[DFT-r2SCAN] trigonal MnCoGa₂ intermetallic [P3̄m1]: site magnetic moment (max.) = 3.54 μ_B, saturation magnetisation μ_0M_s = 0.00 T, abs((N_↑ − N_↓)/(N_↑ + N_↓)) at EF = 0.0 %, magnetic energy difference ΔE = E_other − EFM (lowest-energy other order) = -11.7 meV per magnetic atom [experiment: MnCoGa2 (Fm-3m): saturation moment per atom 0.335 μB (5 K, magnetometry)]
[r2SCAN+U] orthorhombic lead manganese fluoride (Pb₂MnF₆) [Cmce]: site magnetic moment (max.) = 4.21 μ_B, saturation magnetisation μ_0M_s = 0.00 T, magnetic energy difference ΔE = E_other − EFM (lowest-energy other order) = -19 meV per magnetic atom
[DFT-r2SCAN] rhombohedral Fe₂Ni₃Te₂O₁₂ [R3]: site magnetic moment (max.) = 3.94 μ_B, saturation magnetisation μ_0M_s = 0.47 T, magnetic energy difference ΔE = E_other − EFM (lowest-energy other order) = -86 meV per magnetic atom
[DFT-PBE] orthorhombic potassium chromium selenide (K₂CrSe₂) [Cmc2₁]: site magnetic moment (max.) = 3.40 μ_B, saturation magnetisation μ_0M_s = 0.00 T, magnetic energy difference ΔE = E_other − EFM (lowest-energy other order) = -3.3 meV per magnetic atom
[DFT-r2SCAN] orthorhombic lithium manganese phosphide (LiMnP) [Pnma]: site magnetic moment (max.) = 3.92 μ_B, saturation magnetisation μ_0M_s = 0.00 T, magnetic energy difference ΔE = E_other − EFM (lowest-energy other order) = -364 meV per magnetic atom
[r2SCAN+rVV10] monoclinic MoGdO₄Cl [C2/m] (remark: the magnetic order is undecided): site magnetic moment (max.) = 6.87 μ_B, saturation magnetisation μ_0M_s = 0.00 T, magnetic energy difference ΔE = E_other − EFM (lowest-energy other order) = 0.0 meV per magnetic atom
[DFT-PBE] orthorhombic lithium nickel fluoride (Li₂NiF₄) [Imma]: site magnetic moment (max.) = 1.64 μ_B, saturation magnetisation μ_0M_s = 0.00 T, magnetic energy difference ΔE = E_other − EFM (lowest-energy other order) = -2 meV per magnetic atom
[r2SCAN+U] K2LiCoF6 [Fm-3m]: site magnetic moment (max.) = 3.15 μ_B, saturation magnetisation μ_0M_s = 0.00 T, magnetic energy difference ΔE = E_other − EFM (lowest-energy other order) = -2 meV per magnetic atom
[DFT-r2SCAN] monoclinic thallium chromium vanadium sulfide (TlCr₄VS₈) [C2/m]: site magnetic moment (max.) = 2.75 μ_B, saturation magnetisation μ_0M_s = 0.45 T, magnetic energy difference ΔE = E_other − EFM (lowest-energy other order) = -21 meV per magnetic atom
[DFT-r2SCAN] orthorhombic Y₆NiAl₂ intermetallic [Immm]: site magnetic moment (max.) = 0.13 μ_B, saturation magnetisation μ_0M_s = 0.02 T, abs((N_↑ − N_↓)/(N_↑ + N_↓)) at EF = 2 %, magnetic energy difference ΔE = E_other − EFM (lowest-energy other order) = 8 meV per magnetic atom
[r2SCAN+rVV10] tetragonal manganese oxide (MnO) [I4̄m2]: site magnetic moment (max.) = 3.84 μ_B, saturation magnetisation μ_0M_s = 0.00 T, magnetic energy difference ΔE = E_other − EFM (lowest-energy other order) = -292.9 meV per magnetic atom [experiment: MnO (phase not stated): ordered moment 4.58 μB (for Mn, type-II antiferromagnetic phase)]
[r2SCANh] tetragonal cobalt chromium nitride (CoCrN₂) [I4̄2d]: site magnetic moment (max.) = 2.31 μ_B, saturation magnetisation μ_0M_s = 0.27 T
[r2SCAN+U] trigonal potassium chromium oxide (KCr₃O₈) [P3̄m1]: site magnetic moment (max.) = 2.28 μ_B, saturation magnetisation μ_0M_s = 0.00 T, magnetic energy difference ΔE = E_other − EFM (lowest-energy other order) = -10.8 meV per magnetic atom
[DFT-r2SCAN] monoclinic lithium cobalt manganese oxide (LiCo₂Mn₃O₈) [Cm]: site magnetic moment (max.) = 3.68 μ_B, saturation magnetisation μ_0M_s = 0.00 T, magnetic energy difference ΔE = E_other − EFM (lowest-energy other order) = -67 meV per magnetic atom
[DFT-r2SCAN] CaMn6Ga4Sn2 [Amm2]: site magnetic moment (max.) = 3.57 μ_B, saturation magnetisation μ_0M_s = 0.00 T, abs((N_↑ − N_↓)/(N_↑ + N_↓)) at EF = 0.0 %, magnetic energy difference ΔE = E_other − EFM (lowest-energy other order) = -90 meV per magnetic atom
[DFT-r2SCAN] orthorhombic MnN₂H₄ [Ibam]: site magnetic moment (max.) = 3.78 μ_B, saturation magnetisation μ_0M_s = 0.00 T, magnetic energy difference ΔE = E_other − EFM (lowest-energy other order) = -270 meV per magnetic atom
[DFT-r2SCAN] tetragonal CoSrPH [P4/nmm] (remark: the magnetic order is undecided): site magnetic moment (max.) = 0.58 μ_B, saturation magnetisation μ_0M_s = 0.10 T, abs((N_↑ − N_↓)/(N_↑ + N_↓)) at EF = 35 %, magnetic energy difference ΔE = E_other − EFM (lowest-energy other order) = 0.0 meV per magnetic atom
[DFT-r2SCAN] orthorhombic barium chromium protactinium nitride (BaCrPa₂N₅) [Immm]: site magnetic moment (max.) = 2.05 μ_B, saturation magnetisation μ_0M_s = 0.00 T, magnetic energy difference ΔE = E_other − EFM (lowest-energy other order) = -196 meV per magnetic atom
[DFT-r2SCAN] CoMnS2 [R3m]: site magnetic moment (max.) = 4.03 μ_B, saturation magnetisation μ_0M_s = 0.00 T
[DFT-r2SCAN] rhombohedral magnesium cobalt hydride (MgCoH₃) [R3̄c]: site magnetic moment (max.) = 1.19 μ_B, saturation magnetisation μ_0M_s = 0.00 T, magnetic energy difference ΔE = E_other − EFM (lowest-energy other order) = -217 meV per magnetic atom
[DFT-r2SCAN] LiPd2F6 [P42nm]: site magnetic moment (max.) = 1.29 μ_B, saturation magnetisation μ_0M_s = 0.00 T, magnetic energy difference ΔE = E_other − EFM (lowest-energy other order) = -39.4 meV per magnetic atom
[DFT-r2SCAN] orthorhombic calcium iridium oxide (CaIrO₄) [Fdd2]: site magnetic moment (max.) = 0.89 μ_B, saturation magnetisation μ_0M_s = 0.00 T, magnetic energy difference ΔE = E_other − EFM (lowest-energy other order) = -68.4 meV per magnetic atom
[r2SCAN+U] tetragonal bismuth nickel gallium oxide (Bi₂NiGaO₆) [P4mm]: site magnetic moment (max.) = 1.11 μ_B, saturation magnetisation μ_0M_s = 0.00 T, abs((N_↑ − N_↓)/(N_↑ + N_↓)) at EF = 0.0 %, magnetic energy difference ΔE = E_other − EFM (lowest-energy other order) = -35.6 meV per magnetic atom
[r2SCAN+rVV10] orthorhombic cesium copper fluoride (Cs₂CuF₄) [Cmce]: site magnetic moment (max.) = 0.76 μ_B, saturation magnetisation μ_0M_s = 0.09 T, magnetic energy difference ΔE = E_other − EFM (lowest-energy other order) = 0.0 meV per magnetic atom
[DFT-r2SCAN] orthorhombic barium copper oxide (Ba₂Cu₃O₆) [Pmmm]: site magnetic moment (max.) = 0.26 μ_B, saturation magnetisation μ_0M_s = 0.07 T, abs((N_↑ − N_↓)/(N_↑ + N_↓)) at EF = 99 %, magnetic energy difference ΔE = E_other − EFM (lowest-energy other order) = 2 meV per magnetic atom
[DFT-r2SCAN] MnSnF4 [Cc]: site magnetic moment (max.) = 4.17 μ_B, saturation magnetisation μ_0M_s = 0.00 T, magnetic energy difference ΔE = E_other − EFM (lowest-energy other order) = -19 meV per magnetic atom
[DFT-r2SCAN] tetragonal uranium nickel silicide (UNi₂Si₃) [I4/mmm]: site magnetic moment (max.) = 1.97 μ_B, saturation magnetisation μ_0M_s = 0.00 T, abs((N_↑ − N_↓)/(N_↑ + N_↓)) at EF = 0.0 %, magnetic energy difference ΔE = E_other − EFM (lowest-energy other order) = -63 meV per magnetic atom
[DFT-r2SCAN] MgFeB4 [Pbam]: site magnetic moment (max.) = 1.07 μ_B, saturation magnetisation μ_0M_s = 0.00 T, abs((N_↑ − N_↓)/(N_↑ + N_↓)) at EF = 0.0 %, magnetic energy difference ΔE = E_other − EFM (lowest-energy other order) = -40.2 meV per magnetic atom
[r2SCAN+U] layered perovskite NiRb₂F₄: site magnetic moment (max.) = 1.74 μ_B, saturation magnetisation μ_0M_s = 0.00 T, magnetic energy difference ΔE = E_other − EFM (lowest-energy other order) = -44 meV per magnetic atom
[DFT-r2SCAN] GdIr2Ge2 [P4/nmm]: site magnetic moment (max.) = 7.09 μ_B, saturation magnetisation μ_0M_s = 0.00 T, abs((N_↑ − N_↓)/(N_↑ + N_↓)) at EF = 0.0 %, magnetic energy difference ΔE = E_other − EFM (lowest-energy other order) = -5 meV per magnetic atom
[r2SCAN+rVV10] LiVF3 [Fddd]: site magnetic moment (max.) = 2.20 μ_B, saturation magnetisation μ_0M_s = 0.00 T, magnetic energy difference ΔE = E_other − EFM (lowest-energy other order) = -100 meV per magnetic atom
[DFT-PBE] cubic TiTaCo₂ intermetallic [Fm3̄m]: site magnetic moment (max.) = 1.05 μ_B, saturation magnetisation μ_0M_s = 0.00 T, abs((N_↑ − N_↓)/(N_↑ + N_↓)) at EF = 0.0 %, magnetic energy difference ΔE = E_other − EFM (lowest-energy other order) = -11 meV per magnetic atom